crystal; symmetry; system; functional; remark; result; experiment
Ca2 Gd1 O6 Ru1; P2_1/c; -; r²SCAN; -; "crystal density 5.58 g/cm^3; energy relative to competing phases 19 meV/atom; E_coh 5.83 eV per atom"; -
La4 O22 Si4 Ti5; C2/m; -; HSE06; -; calculated E_gap 1.13 eV; -
MgNi12Al3; P4/mmm; -; r²SCAN; -; "maximum local magnetic moment 0.48 μ_B; volume magnetization μ0M 0.26 T; absolute spin polarisation at the Fermi level 60 %; FM stabilisation energy against the most favourable competing order 18 meV per magnetic atom"; -
Mg1 Mo2 O4; Fd-3m; -; HSE06 with spin-orbit coupling where it matters, over all directions; without spin-orbit coupling; conduction-band effective mass 3.77 m_e; -
La7 O30 Ta3 W4; P-1; (01-1) surface; r²SCAN; -; γ_surf 0.60 J/m2; -
O6 Sn1 Ti2; P-31m; -; r²SCAN, of the electrons alone, at long wavelengths; -; "birefringence Δn 0.272; n 2.375"; -
Al4 W1; Cmmm; -; r²SCAN; -; "degree of current spin polarization (negative when minority-spin dominated) 1 %; minimum directional plasma frequency 3.87 eV; highest Drude plasma frequency along any direction 6.35 eV; ρλ product 10.7 10⁻¹⁶ Ω m²; resistivity times electron mean free path along the axis where the product is smallest 7.4 10⁻¹⁶ Ω m²; resistivity times electron mean free path along the axis where the product is largest 17.4 10⁻¹⁶ Ω m²"; -
DyZn; Pm-3m; (100) surface; r²SCAN; -; γ_surf 1.40 J/m2; -
CuHg2AlTe4; I-4; temperature: 300; r²SCAN+rVV10; -; "largest eigenvalue of κ_lat (r2SCAN, phonon BTE, T = 300 K) 1.20 W/m·K; r2SCAN-BTE orientationally averaged lattice thermal conductivity at 300 K in the isotopically pure limit 1.14 W/m·K; four-phonon contribution to the total scattering rate of heat-carrying phonons at 300 K (BTE, r2SCAN) 30.5 %; phonon mean-free-path at a normalised accumulated thermal conductivity of 0.5 at 300 K (Peierls–Boltzmann equation, r²SCAN) 79.0 nm; BTE-calculated LTC along the a axis at 300 K using r2SCAN 1.10 W/m·K; phonon thermal conductivity along b at 300 K from r²SCAN Boltzmann transport calculations 1.10 W/m·K"; -
chalcopyrite AgGaS2; I-42d; -; HSE06; -; calculated E_gap 2.23 eV; band gap 2.7 eV (77 K, photoluminescence excitation)
Al1 As1 O3; R-3; -; r²SCAN+D4; -; atomic volume 12.4 Å3/atom; -
Br1 O4 Pr3; Cmcm; -; HSE06; -; "crystal density 5.81 g/cm^3; energy relative to competing phases -15 meV/atom"; -
CuMg2GaS4; Pmn21; -; r²SCAN; -; calculated E_gap 2.13 eV; -
Ni5 O8; R-3m; -; r²SCAN+U; -; atomic volume 10.2 Å3/atom; -
K1 Nd1 O2; R-3m; -; r²SCANh, of the electrons alone, at long wavelengths; -; "birefringence Δn 0.172; n 1.835"; -
In1 Te4 Zr2; P2/m; -; r²SCAN; -; "spectral width of the transparent region above the lowest plasmon frequency 0.00 eV; width of the energy window where the principal components of Re ε differ in sign 0.19 eV; CIELAB chroma 9; lightness L* 59; a* 9; CIELAB yellow-blue coordinate b* -1"; -
I4 Ta1; C2/m; -; perturbation theory (r²SCAN); -; optical dielectric constant (AMSET input) 6.8; -
Fe1 Ir8; I4/mmm; -; r²SCAN+DMFT at 600 K with a fixed double counting; -; relative resistivity variation (assumed scattering rate 1/τ → 0.1/τ) 76 %; -
CaFe2O4-type CaCo2O4; -; temperature: 300; Boltzmann equation in the hybrid HSE06; -; "average lattice thermal conductivity at 300 K from the Boltzmann transport equation (HSE06) 29.91 W/m·K; lowest principal lattice thermal conductivity (LTC) at 300 K from an HSE06 phonon BTE calculation 18.31 W/m·K; κL anisotropy (max/min) at 300 K from the HSE06 phonon BTE 2.85; mode-averaged relative phonon linewidth ⟨Γ/ω⟩ (HSE06 + BTE, 300 K) 0.56 %; relative weight of the Wigner coherence term in κ_lat at 300 K (BTE with the HSE06 hybrid functional) 1.62 %"; -
Pd2CuCd; P4/mmm; -; r²SCAN; -; formation energy -0.31 eV per atom; -
Ga2 Sn1 Te1; I-42d; gap: own, wavelength: 589, thickness: 500; r²SCAN with independent particles and r²SCANh's gap, where absorption reaches 1 per μm; -; absorption onset (α = 1 μm⁻¹) 0.85 eV; -
ordered TiGe0.75Si0.25; P2_1/m; -; r²SCAN; -; net spin moment 0.00 μB/atom; -
Mn3WO6; R-3; -; Boltzmann equation in r²SCAN+U; -; "κC/(κP + κC) at T = 300 K (r2SCAN+U phonon BTE) 32.72 %; mode-averaged phonon linewidth normalized by frequency at 300 K in r2SCAN with a Hubbard U correction 6.0 %"; -
O3 W1; P2_1/c; -; r²SCAN; -; formation energy -2.32 eV per atom; O3 W1 (monoclinic, P21/c): formation enthalpy -842.7 kJ/mol (298 K)